Calculations on the (1 0 0) Bi<sub>4</sub>Hg<sub>3</sub>Sb<sub>2</sub> surface (P-1) with r2SCAN+rVV10 yield a surface energy per unit area of 0.50 J/m².

Calculations on the (0001) Cu<sub>3</sub>Pt<sub>2</sub>Lu surface (P6/mmm) with r2SCAN+rVV10 yield a surface energy per unit area of 1.99 J/m².

With the study of a defect (r2SCAN, along one configuration coordinate), we obtain for the point defect Zn<sub>As</sub> in MgAs<sub>2</sub> (I4<sub>1</sub>22) a FWHM of the defect emission band at 300 K of 0.39 eV and a Huang-Rhys factor of the defect of 31.0.

Calculations on the (3 0 2) ordered Sn<sub>0.5</sub>Ge<sub>0.5</sub>O<sub>2</sub> surface (P-42<sub>1</sub>m) with DFT (r2SCAN) yield a surface energy per unit area of 1.22 J/m².

With r2SCAN+rVV10, we obtain for BaLi<sub>2</sub>Sb<sub>2</sub> (I4/mmm) a formation energy per atom of -0.95 eV per atom.

Calculations on Pt15RuSe16 (Fmmm) with DFT (r2SCAN) yield a G of 24 GPa and an elastic modulus (E) of 67 GPa.

Calculations on double perovskite Ca2MnReO6 (P21/c) with DFT (r2SCAN) yield a maximum on-site magnetic moment of 3.86 μB, a saturation magnetic polarisation J<sub>s</sub> of 0.00 T and an E(lowest non-FM order) − E(FM) of -23 meV per magnetic atom. Experimentally, Ca2MnReO6 (P21/c) has an ordered moment of 4.35 μB (monoclinic double perovskite, for Mn, 2 K, neutron powder diffraction).

Calculations on ZrLu<sub>2</sub>O<sub>5</sub> (Cmcm) with a search for hops corrected in HSE06 (with a learned potential, which alone relaxed some or all structures) (remark: here with no correction for the supercell's size) yield an E<sub>m</sub>(V_O) for 3D percolation (HSE06) of 2.08 eV.